{"formula": "Ru4GeC3", "sg": "R3m", "xc": "PBEsol", "density of states within about 0.2 eV of the Fermi level [states/eV per atom]": 0.700}
{"formula": "TaVO5", "sg": "Pm", "xc": "PBE", "remark": "doubtful", "mean electron mass [electron masses]": 0.74}
{"formula": "TaNb4N5", "sg": "Cm", "case": "-1% uniaxial strain along [001]", "xc": "r2SCAN", "lattice constant a [Å]": 7.713, "lattice constant b [Å]": 2.956, "lattice constant c [Å]": 9.937, "density [g/cm³]": 9.582, "mean distance to the nearest neighbour [Å]": 2.208, "shortest distance from N to its first shell of neighbours [Å]": 2.196}
{"formula": "CdPbSSe", "sg": "R3m", "xc": "GLLB-SC", "computed smallest direct gap [eV]": 1.597}
{"formula": "titanium dioxide", "sg": "P6222", "xc": "PBEsol", "volume [Å³ per atom]": 20, "measured": "TiO2 (P42/mnm): volume 10.41 Å³/atom (diffraction)"}
{"formula": "NiF2", "sg": "P42/mnm", "case": "on the lattice of VF2", "xc": "PBEsol", "net moment [μB per atom]": 0.7}
{"formula": "tantala", "sg": "Cmmm", "case": "+2.25% biaxial strain in the (001) plane, other dimensions held", "xc": "PET-MAD-S 1.6 (machine-learned potential)", "lowest optical phonon at the zone centre (negative if imaginary) [cm⁻¹]": -108.6}
{"formula": "TiSnS3Se", "sg": "P3m1", "xc": "r²SCAN+D3(BJ)", "computed band gap [eV]": 0.3}
{"formula": "TiV4Si3", "sg": "I4/mcm", "case": "+1.2% biaxial strain in the (001) plane", "xc": "r2SCAN", "strain normal to the (001) plane [%]": -0.728}
{"formula": "MgZn7S6Se2", "sg": "P3m1", "xc": "HSE06", "computed band gap [eV]": 2.8}
{"formula": "Fe4P", "sg": "Pm-3m", "xc": "MACE-MPA-0 (machine-learned potential)", "bulk modulus [GPa]": 148}
{"formula": "Ba2SrTi3O9", "sg": "Pm", "case": "-0.8% biaxial strain in the (001) plane", "xc": "PBE", "volume [Å³ per atom]": 13}
{"formula": "HfZr3O8", "sg": "P-4m2", "case": "+1.6% biaxial strain in the (001) plane", "xc": "r2SCAN", "computed smallest direct gap [eV]": 4.456}
{"formula": "Cu2Sc2S3Se", "sg": "C2", "case": "at 0.5 GPa", "xc": "PBEsol", "lattice constant a [Å]": 12.47, "lattice constant b [Å]": 5.502, "lattice constant c [Å]": 5.336, "density [g/cm³]": 3.896, "mean distance to the nearest neighbour [Å]": 2.334, "shortest distance from Sc to its first shell of neighbours [Å]": 2.432}
{"formula": "Pb2HfSnO6", "sg": "P4mm", "xc": "MACE-MPA-0 (machine-learned potential)", "remark": "without LO-TO splitting", "top optical phonon [cm⁻¹]": 694}
{"formula": "SnGe6C", "sg": "P3m1", "case": "+3% uniaxial strain along [0001], other dimensions held", "xc": "MS2", "density of states within about 0.2 eV of the Fermi level [states/eV per atom]": 0.053}